Computed values

| compound | symmetry | system | theory | remark | result | lab value |
|---|---|---|---|---|---|---|
| cubic perovskite barium zirconium oxide | - | +0.75% shear, axes [001] and [110] | optB88-vdW | - | conduction-band effective mass 0.50 m₀ | - |
| willemite-II trisilicon tetranitride | I4̄3d | - | revPBE+D3(BJ) | - | mean clamped-ion dielectric constant 4.649 | Si3N4 (phase not stated): electronic permittivity = 4 |
| tetragonal ordered Mg₀.₅Zn₀.₅O | P4/mmm | [100] axis strained uniaxially by +2% | HSE06 | - | calculated E_g 3.51 eV | Mg0.5Zn0.5O (alloy, P63mc): band gap = 4.5 eV (film) |
| tetragonal Cr₂MoO₉ | P4/mmm | - | PBEsol | - | a 3.671 Å; cell parameter along the c axis 10.91 Å; crystal density 3.884 g/cm3; mean NN distance 1.812 Å; distance from molybdenum to the closest atom in its first coordination shell 1.835 Å; largest Mo–ligand distance in the first coordination shell 1.896 Å | - |
| rhombohedral Zn₃InAlO₆ | R3m | - | r2SCAN | - | atomic volume 11.9 A^3/atom | - |
| monoclinic ordered NiGe₀.₂₅Si₀.₇₅ | P2₁ | - | SCAN | - | average DOS within approximately ±0.4 eV of the Fermi level 0.264 states/eV per atom | - |
| tetragonal Hf₅CN₄ | I4/m | - | PBE | - | crystal density 13.41 g/cm3; mean NN distance 2.266 Å; a 7.220 Å; cell parameter along the c axis 4.564 Å; average distance from the Hf site to its 6 nearest neighbors 2.283 Å | - |
| ZnMn2O4 | Imma | +1% biaxial strain in the (001) plane | PBE | - | atomic volume 11.0 A^3/atom | unstrained ZnMn2O4 (I41/amd): volume = 10.80 Å³/atom (diffraction) |
| monoclinic In₂GaAlN₄ | Pc | (001) plane strained biaxially by -0.8% | PBEsol | - | largest N–ligand distance in the first coordination shell 2.151 Å; strain perpendicular to the (001) plane 0.442 % | - |
| hexagonal ordered Na₀.₅Li₀.₅Te | P6₃/mmc | (0001) plane strained biaxially by +0.75% | PBEsol | - | strain energy 0.473 meV per atom; direction-averaged in-plane stress σ_ip (positive for tension) 0.409 GPa | - |
| hexagonal In₂GaAlO₆ | P6̄m2 | (0001) plane strained biaxially by -2.25% | WC | - | calculated minimum vertical band gap 2.322 eV | - |
| A15 Nb3Ga | Pm-3n | - | MS2 | - | atomic volume 17.2 A^3/atom | volume = 17.21 Å³/atom (diffraction) |
| monoclinic Fe₂RuNi | P2/m | - | PBEsol | doubtful | degree of spin polarisation around E_F 5.28 % | - |
| Li2SO4 | Cmcm | - | HSE06@PBE | - | calculated minimum vertical band gap 8.546 eV | - |
| Cd2AsBr | R-3m | - | MACE-MPA-0 (machine-learned potential) | - | elastic stiffness coefficient c11 56.90 GPa; elastic stiffness coefficient c12 36.62 GPa; elastic stiffness coefficient c13 26.67 GPa; elastic stiffness coefficient c33 63.62 GPa; elastic stiffness coefficient c44 3.17 GPa | - |
| hexagonal Sc₂CoSiP₄ | P6̄m2 | - | PET-OMat-S (machine-learned potential) | - | lowest q = 0 optical phonon frequency ν_opt (minus sign if imaginary) -152.1 1/cm | - |